MoxW1−xSe2 (x = 0.361) (P63/mmc, hexagonal), random substitutional alloy | r²SCAN+rVV10 | energy of formation: -0.67 eV per atom
monoclinic VPrO3 (P21/c, monoclinic) | r²SCAN+U | volume: 12.0 Å³ per atom [observed: VPrO3 (Pm-3m): volume = 11.77 Å³/atom (diffraction)]
Cd4Te3Se (Pmm2), N on Te's site, site 2g at 0 0.26 0.76, in the growth that favours it most | r²SCAN+rVV10 with HSE06 band edges | formation energy with Fermi level in mid gap: 2.85 eV
triclinic K2GeSe3 (P-1, triclinic), germanium vacancy | r²SCAN+rVV10 with HSE06 band edges | unpaired electrons (charge +2): 0.00 | unpaired electrons (charge +1): 1 | unpaired electrons (charge 0): 0.00 | unpaired electrons (charge -2): 0.00